Computed values

DFT-r2SCAN run on ordered NiSe0.5S0.5 (space group R3m, no. 160), superlattice with 1/1 periodicity finished: DOS within ~0.4 eV of EF = 0.525 states/eV per atom
PBE+D3(BJ) run on zirconium disulphide (ZrS2) (space group P-3m1, no. 164) finished: length of lattice vector a = 3.634 Å, lattice parameter c = 5.717 Å, ρ = 3.946 g/cc, ⟨dNN⟩ = 2.557 Å, average distance from Zr to its 6 nearest neighbors = 2.557 Å; vs measured: a = 3.68, c = 5.85 Å (CdI2 type), density = 3.78 g/cm³
DFT-r2SCAN run on zinc-blende gallium(III) antimonide finished: estimated Vickers hardness (empirical correlation) = 5.255 GPa, polycrystalline longitudinal sound velocity = 4.257 km s⁻¹, transverse wave speed cT in a polycrystalline solid = 2.511 km s⁻¹, Debye temperature from elastic wave velocities = 270.2 K; vs measured: Vickers hardness = 3.9 GPa, longitudinal speed of sound = 4.26 km/s (298 K), transverse speed of sound = 2.52 km/s, Debye temperature = 265 K
DFT-PBE run on tantalum disulphide (TaS2), free-standing 2D crystal, parallel-stacked bilayer with S directly above non-interfacial S finished: DOS within ~0.2 eV of EF = 0.488 states/eV per atom
Stillinger-Weber (force field) run on ordered CdTe0.25S0.25Se0.5 (space group P3m1, no. 156), superlattice with 1/1 periodicity finished: volume per atom = 28.4 Å³/atom
LAK run on Cu2MnIn (space group Fm-3m) finished: DOS within ~0.4 eV of EF = 0.298 states/eV per atom, spin polarization near EF = -15.09 %, largest local magnetic moment (spin contribution) = 3.959 μB
RPBE run on Ni4PtCuFe2 (space group P2/m, no. 10), superlattice with 1/1 periodicity finished: total magnetic moment per atom = 1.08 μB per atom
PBE+D3(BJ) run on PtSSe, free-standing 2D crystal, bilayer, 180° twist, Se on top of Pt finished: length of lattice vector a = 3.630 Å, ⟨dNN⟩ = 2.444 Å, height difference Δz between the highest and lowest atoms = 7.795 Å, centre-to-centre interlayer spacing = 5.235 Å